{"compound": "Ge2Sb2Sc5", "space_group": "#64", "system": "(100) facet", "method": "r2SCAN", "work function [eV]": 4.55}
{"compound": "HfPd6Ta", "space_group": "#123", "system": "(112) facet", "method": "r2SCAN", "work function [eV]": 4.74}
{"compound": "2H-Se2Ta", "system": "(0001) facet", "experiment": "Se2Ta (P63/mmc): work function 5.5 eV (film, 4 layers, in-situ ultraviolet photoemission)", "method": "optB86b-vdW", "work function [eV]": 5.57}
{"compound": "Hf2V2C3", "space_group": "C2/m", "system": "(31-1) surface", "method": "r2SCAN", "work function [eV]": 3.93}
{"compound": "SrPt3Cu2", "space_group": "P6/mmm", "system": "(10-10) surface", "method": "r2SCAN", "work function [eV]": 2.98}
{"compound": "AgIn7Rb2", "space_group": "#115", "system": "(111) facet", "method": "r2SCAN", "work function [eV]": 3.29}
{"compound": "B4Th", "space_group": "#127", "system": "(201) facet", "method": "r2SCAN", "work function [eV]": 3.17}
{"compound": "Au3RhZr2", "space_group": "#123", "system": "(103) facet", "method": "r2SCAN", "work function [eV]": 4.06}
{"compound": "Co8Ir", "space_group": "#139", "system": "(211) facet", "method": "r2SCAN", "work function [eV]": 4.68}
{"compound": "Ca2ScO3", "space_group": "Immm", "system": "(010) surface", "method": "r2SCAN+rVV10", "work function [eV]": 3.15}
{"compound": "NiZr2S4", "space_group": "C2/m", "system": "(100) surface", "method": "r2SCAN", "work function [eV]": 4.71}
{"compound": "Ho3Tl5", "space_group": "#63", "system": "(111) facet", "method": "r2SCAN", "work function [eV]": 3.95}